Simulation summary

## Al1 B1 P1 Sb1 (space group P3m1), uniaxially strained by +1.6% along [0001]
DFT (PBEsol) results
a-axis lattice constant: 3.740 Å
cell parameter along the c axis: 6.435 Å
D_calc: 4.058 g/cm³
mean nearest-neighbour (NN) spacing: 2.162 Å
shortest B–neighbor distance in the first coordination shell: 2.000 Å
longest B–neighbour distance in the first coordination sphere: 2.000 Å

## Mo3 Nb2 (space group R-3m)
DFT (PBEsol) results
a-axis lattice constant: 4.496 Å
cell parameter along the c axis: 13.81 Å
D_calc: 9.758 g/cm³
mean nearest-neighbour (NN) spacing: 2.728 Å

## antifluorite Rb2Se (space group Fm-3m)
DFT (PBEsol) results
a-axis lattice constant: 7.956 Å
D_calc: 3.296 g/cm³
mean nearest-neighbour (NN) spacing: 3.445 Å
measured: a = 8.01 Å (quoted from the D'Ans-Lax handbook), density 3.22 g/cm³ (cubic, 298 K)

## α-Ti (space group P63/mmc), at 1.5 GPa
DFT (PBEsol) results
a-axis lattice constant: 2.890 Å
cell parameter along the c axis: 4.568 Å
D_calc: 4.812 g/cm³
mean nearest-neighbour (NN) spacing: 2.828 Å
shortest Ti–neighbor distance in the first coordination shell: 2.828 Å
longest Ti–neighbour distance in the first coordination sphere: 2.890 Å
measured: Ti (hcp, P63/mmc) at ambient pressure: a = 2.95, c = 4.68 Å (298 K); Ti (α, hexagonal, P63/mmc) at ambient pressure: density 4.5 g/cm³

## ZnSiN2 (space group R3m), -1.5% biaxial strain in the (0001) plane
PBE+D3(BJ) results
a-axis lattice constant: 3.012 Å
cell parameter along the c axis: 15.71 Å
D_calc: 4.904 g/cm³
mean nearest-neighbour (NN) spacing: 1.771 Å
shortest Si–neighbor distance in the first coordination shell: 1.646 Å
longest Si–neighbour distance in the first coordination sphere: 1.646 Å

## zinc blende GaSb (space group F-43m), under an applied pressure of 3 GPa
DFT (PBEsol) results
a-axis lattice constant: 6.008 Å
D_calc: 5.864 g/cm³
mean nearest-neighbour (NN) spacing: 2.602 Å
shortest Sb–neighbor distance in the first coordination shell: 2.602 Å
longest Sb–neighbour distance in the first coordination sphere: 2.602 Å
volumetric strain: -4.998 %
measured: GaSb (F-43m) at ambient pressure: density 5.6 g/cm³; GaSb (zincblende, F-43m) at ambient pressure: a = 6.095 Å

## tetragonal PbTiO3 (space group P4mm), -0.8% equibiaxial strain in (001)
DFT (PBEsol) results
a-axis lattice constant: 3.830 Å
cell parameter along the c axis: 4.383 Å
D_calc: 7.827 g/cm³
mean nearest-neighbour (NN) spacing: 1.983 Å
shortest Ti–neighbor distance in the first coordination shell: 1.755 Å
longest Ti–neighbour distance in the first coordination sphere: 1.962 Å
measured: unstrained PbTiO3 (tetragonal perovskite, P4mm): a = 3.902, c = 4.156 Å (single crystal, 298 K, neutron diffraction), density 7.97 g/cm³

## As1 Li1 Mg1 (space group F-43m), under an applied pressure of 20 GPa
DFT (PBEsol) results
a-axis lattice constant: 5.672 Å
D_calc: 3.864 g/cm³
mean nearest-neighbour (NN) spacing: 2.456 Å
shortest As–neighbor distance in the first coordination shell: 2.456 Å
longest As–neighbour distance in the first coordination sphere: 2.456 Å
volumetric strain: -22.04 %
measured: As1 Li1 Mg1 (F-43m) at ambient pressure: a = 6.21 Å

## L12 ScAl3 (space group Pm-3m), +1.6% biaxial strain in the (111) plane
DFT (PBEsol) results
a-axis lattice constant: 4.106 Å
D_calc: 3.021 g/cm³
mean nearest-neighbour (NN) spacing: 2.881 Å
shortest Sc–neighbor distance in the first coordination shell: 2.881 Å
longest Sc–neighbour distance in the first coordination sphere: 2.925 Å
strain along the (111) plane normal: -0.709 %
measured: unstrained ScAl3 (L12 ordered cubic, Pm-3m): a = 4.103 Å (300 K); unstrained ScAl3 (Pm-3m): density 3.032 g/cm³ (X-ray density)

## AlBNP (space group P3m1), at 8 GPa
DFT (PBEsol) results
a-axis lattice constant: 3.114 Å
cell parameter along the c axis: 5.235 Å
D_calc: 3.126 g/cm³
mean nearest-neighbour (NN) spacing: 1.746 Å
shortest N–neighbor distance in the first coordination shell: 1.576 Å
longest N–neighbour distance in the first coordination sphere: 1.576 Å

## Cu1 S2 Sc1 (space group P3m1)
DFT (PBEsol) results
a-axis lattice constant: 3.702 Å
cell parameter along the c axis: 5.917 Å
D_calc: 4.081 g/cm³
mean nearest-neighbour (NN) spacing: 2.324 Å
shortest S–neighbor distance in the first coordination shell: 2.247 Å
longest S–neighbour distance in the first coordination sphere: 2.527 Å
measured: a = 3.733, c = 6.098 Å (diffraction)

## zinc blende BP, under an applied pressure of 6 GPa
DFT (PBEsol) results
a-axis lattice constant: 4.471 Å
D_calc: 3.105 g/cm³
mean nearest-neighbour (NN) spacing: 1.936 Å
shortest P–neighbor distance in the first coordination shell: 1.936 Å
longest P–neighbour distance in the first coordination sphere: 1.936 Å
volumetric strain: -3.277 %
measured: BP (cubic, F-43m) at ambient pressure: a = 4.54 Å; BP (sphalerite, F-43m) at ambient pressure: density 2.97 g/cm³ (theoretical (X-ray) density)